Computed values

r2SCAN+rVV10 predicts that KIBr2Cl2 [Ima2, No. 46] has a magnetic moment of 0.00 μB/atom.

PBEsol, at 300 K with vibrations predicts that antifluorite beryllium carbide has a volume at 300 K with vibrations by PBEsol of 6.80 Å³ per atom. Experiment gives it a volume of 6.77 Å³/atom (diffraction).

r2SCAN+rVV10 predicts that RbCuZnI6 [P2, No. 3] has a density of 4.48 g/cm³, an energy above competing phases of 83 meV/atom and a cohesive energy of 2.31 eV/atom.

DFT-PBE gives CaCuBi [P63mc] a magnetic moment of 0.00 μB/atom.